DFT results

According to optPBE-vdW, Rh3CoGa2 in P2/m has a volume of 13.7 Å³ per atom.
According to HSE06 hybrid DFT, Sn4GeSe6 in C2/m has a volume of 26.6 Å³ per atom.
At the HSE06 hybrid DFT level, Y2CoSn3 in Cm shows a volume of 22.9 Å³ per atom.
According to HSE06 hybrid DFT, Lu3ScB8 in P6/mmm has a volume of 10.9 Å³ per atom.
According to vdW-DF3-opt1, Ba4Sn2SeS7 in P1 has a volume of 29.3 Å³ per atom.
At the r2SCAN meta-GGA level, Pt8NiAu in P4/m shows a volume of 15.2 Å³ per atom.
According to DFT (PBEsol), CuZnSn2O6 in R3 has a volume of 11.3 Å³ per atom.
According to BLYP, ZrRuN in P4/nmm has a volume of 13.6 Å³ per atom.
At the PET-OMat-S (machine-learned potential) level, Co3RuAl2 in P4mm shows a volume of 12.2 Å³ per atom.
According to DFT-LDA, HfPdGe in F-43m has a volume of 18.1 Å³ per atom.
At the DFT (PBEsol) level, bismuth tungstate in Aea2 (under an applied pressure of 4 GPa) shows a volume of 13.1 Å³ per atom. Experiment gives Bi2WO6 (Pca21) at ambient pressure a volume of 13.55 Å³/atom (diffraction).
At the r2SCAN meta-GGA level, SrMgPt2Si2 in P-3m1 shows a volume of 19.2 Å³ per atom.